First-principles data

## trigonal Te
r2SCAN+D3(BJ) results
volume: 34.2 Å³/atom
measured: volume = 33.77 Å³/atom (diffraction)

## theta-Al2O3 (No. 12), ε_[010] = +1.6%, uniaxial
rigid-ion Morse (force field) results
volume: 9.0 Å³/atom
measured: unstrained Al2O3 (C2/m): volume = 9.37 Å³/atom (diffraction)

## body-centered cubic Au
MACE-MPA-0 (machine-learned potential) results
volume: 18.2 Å³/atom
measured: Au (Fm-3m): volume = 16.88 Å³/atom (293 K, diffraction)

## Pb5C3Ge2 (No. 156)
DFT-LDA results
volume: 21.5 Å³/atom

## InGa3S4 (P3m1), +1.5% uniaxial strain along [1-100]
PBE+D3(BJ) results
volume: 22.9 Å³/atom

## Li13Sn5 (No. 164), ε_[1-100] = -1.6%, uniaxial
PET-OMAD-S (machine-learned potential) results
volume: 17.3 Å³/atom
measured: unstrained Li13Sn5 (P-3m1): volume = 18.20 Å³/atom (diffraction)

## Mg10TlAl (C2)
r2SCAN meta-GGA results
volume: 21.9 Å³/atom

## 6H-ZnSe, starting from the P63mc structure
DFT (PBEsol) results
volume: 22.4 Å³/atom
measured: ZnSe (F-43m): volume = 22.55 Å³/atom (diffraction)

## MgMnSc4Se8 (No. 216)
DFT (PBEsol) results
volume: 23.9 Å³/atom

## TaSi3Ge4 (P-4m2)
MACE-MPA-0 (machine-learned potential) results
volume: 22.3 Å³/atom

## MgCd2SnO4 (No. 38), ε_[010] = +1%, uniaxial
PBE+D3(BJ) results
volume: 15.0 Å³/atom

## W2AuAl5 (No. 123), ε_biax = +1.5% in the (001) plane
PET-MAD-S 1.6 (machine-learned potential) results
volume: 15.6 Å³/atom

## AgYTe2 (No. 115), P = 1 GPa
DFT (PBE) results
volume: 36.6 Å³/atom

## ordered In0.5Al0.5Sb (No. 160)
PET-OMat-S (machine-learned potential) results
volume: 33.3 Å³/atom

## RuCoSi4 (R-3m), at 3 GPa
r2SCAN meta-GGA results
volume: 13.5 Å³/atom

## InGaAl4N6 (Cm), -2.25% uniaxial strain along [010]
DFT (PBEsol) results
volume: 11.2 Å³/atom

## CdZnSe2 (P3m1), +0.5% biaxial strain in the (0001) plane
DFT (PBE) results
volume: 26.7 Å³/atom

## TaW2Nb (Pmmm)
PET-MAD-S 1.6 (machine-learned potential) results
volume: 16.9 Å³/atom

## CdHgZnTe3 (No. 44)
Stillinger-Weber (force field) results
volume: 31.9 Å³/atom

## tetragonal Ruddlesden-Popper Sr3Hf2O7
revPBE results
volume: 15.3 Å³/atom

## Zr2GeO6 (P-3m1)
DFT (PBE) results
volume: 10.5 Å³/atom

## wurtzite GaN (No. 186)
PW91 results
volume: 12.1 Å³/atom
measured: volume = 11.52 Å³/atom (diffraction)

## TiCoSi (No. 189), ε_[1-100] = -1%, uniaxial
MACE-MPA-0 (machine-learned potential) results
volume: 12.9 Å³/atom

## Fe5NiO8 (No. 166), ε_biax = -0.75% in the (10-10) plane
CHGNet 0.3.0 (machine-learned potential) results
remark: not the ground state
volume: 11.0 Å³/atom